DFT results

Mn2Ga3 (P4/m), ferromagnetic order by r2SCAN -> magnetic moment per atom 1.25 μB per atom
Ta4Ru2CoCu (Amm2) by PET-OMat-S (machine-learned potential) -> heat of formation -0.13 eV atom⁻¹
RbZnCoH6 (P312) by r2SCAN -> frequency of the lowest Γ-point optical mode (negative values denote imaginary frequencies) 62.33 cm^-1
CuNi2InSb (P3m1) by PBEsol -> elastic constant C33 214.6 GPa, elastic constant C44 51.20 GPa, Hill-averaged Poisson ratio 0.323, polycrystalline P-wave velocity 4.748 km/s, transverse elastic wave velocity in the polycrystal 2.430 km/s, θD from elastic constants 324.7 K
Ca2LiGa3Al4 (P-4m2) by rVV10+SOC (remark: doubtful: it includes the strain energy of another functional's geometry) -> heat of formation -0.30 eV atom⁻¹
Cr2In2C (P63/mmc) by TM -> magnetic moment per atom 0.13 μB per atom
UPS (I4/mmm) by MACE-MPA-0 (machine-learned potential) -> frequency of the lowest Γ-point optical mode (negative values denote imaginary frequencies) 80.21 cm^-1
Al2O3 (Pnma) by HSE06 (remark: doubtful: a label or description may not fit the structure that was computed) -> cell volume per atom 11.2 Å3/atom; vs observed: Al2O3 (R-3c): volume = 8.48 Å³/atom (diffraction)